Calculated properties

With HISS, we obtain for the (110) surface of SrReF6 in Fm-3m (9.2 Å film) a VBM depth below vacuum of 6.55 eV. With DD-RSH-CAM, we obtain for In replacing Pb (InPb) in zero-dimensional perovskite Br₆Cs₄Pb in No. 167 (substituted fraction x = 1/4) (remark: doubtful) a calculated maximum bandgap in the neighbourhood of the Fermi energy of 2.433 eV. As measured, undoped Br6Cs4Pb (R-3c) has an optical gap of 3.94 eV (single crystal, 295 K, optical absorption).